First-principles data

Compound & Symmetry & Case & Functional & Remark & Result & experimental value \\
\hline
SnGeSe4 & C2/m & P-3m1 configuration & DFT-LDA & doubtful: it includes the strain energy of another functional's geometry & energy difference ΔE with respect to the C2/m ordered configuration 1.950 meV/atom & - \\
cubic HfO2 & Fm-3m & - & DFT-LDA & doubtful & volume per atom 10.3 Å³ per atom & volume = 11.15 Å³/atom (diffraction) \\
RuWO5 & P4/mmm & - & DFT (PBEsol) & - & volume per atom 17.1 Å³ per atom & - \\
FeCoB2 & Pmc21 & - & DFT (PBEsol) & - & theoretical density 7.428 g/cc; ⟨d_NN⟩ 1.951 Å; a 3.006 Å; length of lattice vector b 3.909 Å; unit-cell parameter c 5.191 Å; mean bond length between the Co site and its 7 nearest neighbours 2.099 Å & - \\
wurtzite lithium chloride & - & pressure: 3 GPa & DFT (PBE) & - & a 3.802 Å; unit-cell parameter c 6.052 Å; theoretical density 1.858 g/cc; ⟨d_NN⟩ 2.307 Å; minimum first-shell coordination distance d_min of Cl 2.307 Å; distance from Cl to its farthest first-shell neighbor 2.315 Å & LiCl (Fm-3m) at ambient pressure: density = 2.068 g/cm³ (single crystal, 295 K); LiCl (P63mc): a = 3.852, c = 6.118 Å (film, 223 K, powder X-ray diffraction) \\
SnSi2Ge3 & I-4m2 & - & HSE06@PBE & - & computed band gap 0.70 eV & - \\
CaNb2O6 (calcium metaniobate) & P42/mnm & - & r2SCAN meta-GGA & - & harmonic mean of the directional hole effective masses 2.395 mₑ & - \\
cubic BAs & F-43m & +2.25% shear strain between [110] and [001] & CHGNet 0.3.0 (machine-learned potential) & - & strain energy 0.855 meV/atom; shear stress τ 0.948 GPa & - \\
Al (aluminum) & Im-3m & - & r²SCAN+D3(BJ) & doubtful & structural energy difference ΔE relative to the fcc phase 126.6 meV/atom & - \\
AlGa4As5 & I-4 & - & r2SCAN meta-GGA & - & volume per atom 22.8 Å³ per atom & - \\
Tl2Ga2SeTe3 & Fmm2 & - & DFT (PBE) & - & E_f -0.41 eV/atom & - \\
Cd2HgZnS4 & P3m1 & P3m1 order with 20% unlike pairs & revPBE & - & computed band gap 0.86 eV & - \\
La2AuAgAl6 & P4mm & - & PET-OMAD-S (machine-learned potential) & - & c44 47.62 GPa & - \\
Fe2Co2N & P4/mmm & biaxially strained by -2.4% in the (001) plane & PET-OMat-S (machine-learned potential) & - & volume per atom 10.3 Å³ per atom & - \\
Hg7S2Se5 & R3m & - & MACE-MPA-0 (machine-learned potential) & - & E_f -0.19 eV/atom & - \\
Mo2Ga & P63/mmc & - & DFT (PBE) & - & frequency of the lowest Γ-point optical mode (negative values denote imaginary frequencies) -77.09 cm⁻¹ & - \\